Simulation summary

DD-r²SCANH gives Sr2GeTe4 (P21/m) a calculated minimum direct band gap of 1.335 eV.
evGW0@r²SCAN predicts that MgSc2SnO6 (P-3m1) has a calculated minimum direct band gap of 2.894 eV and a median optical transition energy E_med of 10.31 eV.
Experiment gives unstrained SnSe (Pnma) a smallest direct gap of 1.3 eV. rev-vdW-DF2 predicts that beta-SnSe (Cmcm) (+2% uniaxial strain along [001]) has a calculated minimum direct band gap of 0.355 eV.
GW (G0W0@r²SCAN) predicts that ZnGaAlSe2TeS (P1) has a calculated minimum direct band gap of 2.781 eV.
vdW-DF-cx predicts that delafossite CuInO2 (R-3m) has a calculated minimum direct band gap of 0.789 eV.
rev-vdW-DF2 gives PdS6Br2 (P-1) (-1% uniaxial strain along [001]) a calculated minimum direct band gap of 0.949 eV.
r2SCAN predicts that Pb3CdTe4 (R-3m) has a calculated minimum direct band gap of 1.114 eV.
PBEsol predicts that CdHgZn2Te4 (Cm) (biaxially strained by +1% in the (001) plane, cell otherwise fixed) has a calculated minimum direct band gap of 0.261 eV.
HSE06 predicts that Y2PdZnO6 (R-3) has a calculated minimum direct band gap of 3.372 eV and an orientationally averaged effective hole mass (harmonic average) of 1.713 m_e.
GW (G0W0@HSE06) gives PtSi2O4 (P21/c) a calculated minimum direct band gap of 3.182 eV and a median optical transition energy E_med of 9.788 eV.
HSEsol gives Rb3TcH6 (Fm-3m) a calculated minimum direct band gap of 0.575 eV.
DD-r²SCANH predicts that PbB2ZrO6 (R-3) has a calculated minimum direct band gap of 6.544 eV.
HSE06 predicts that Mg3HgZn4Se8 (P3m1) ((0001) plane strained biaxially by -1%) has a calculated minimum direct band gap of 1.526 eV, a strain energy of 1.749 meV atom⁻¹ and a mean in-plane stress (negative in compression) of -1.038 GPa.
In experiments on Ga2AlN3 (alloy, P63mc), the band gap is 4.09 eV (film, photoluminescence peak). HSE06 predicts that Ga2AlN3 (P3m1) has a calculated minimum direct band gap of 3.811 eV.
HSE06+D3(BJ) gives C4H4GaI3N2 (P-1) (+1.6% biaxial strain in the (001) plane) a calculated minimum direct band gap of 3.369 eV.
LDA predicts that potassium pentaselenide (C2/m) (at 2 GPa) has a calculated minimum direct band gap of 0.960 eV.
As measured, MgSe (F-43m) has a band gap of 4.05 eV (zinc blende, 300 K). HSE06 gives zinc blende magnesium selenide a calculated minimum direct band gap of 3.638 eV and a median optical transition energy E_med of 7.360 eV.
HSE06 gives Ca4BiSe2Cl (I4/mmm) a calculated minimum direct band gap of 1.946 eV.
DSH predicts that ZrSe2O6 (P-3m1) (biaxially strained by +3% in the (0001) plane, cell otherwise fixed) has a calculated minimum direct band gap of 6.744 eV.
PBEsol predicts that InGa2Al3N6 (P3m1) (biaxially strained by -2.25% in the (0001) plane, cell otherwise fixed) has a calculated minimum direct band gap of 1.111 eV.
LDA (VWN) predicts that In2ZrCl6 (P-31m) (at 4.5 GPa) has a calculated minimum direct band gap of 1.434 eV.
HSE06+D3(BJ) gives In4Ge4Te3S (Pm) a calculated minimum direct band gap of 0.445 eV.
r2SCAN predicts that MgBe3S3Se (Pmm2) (at the lattice parameters of CdBe3S3Se) has a calculated minimum direct band gap of 3.402 eV.
HSE06 gives Cs3NaPd2H4 (Amm2) a calculated minimum direct band gap of 1.246 eV.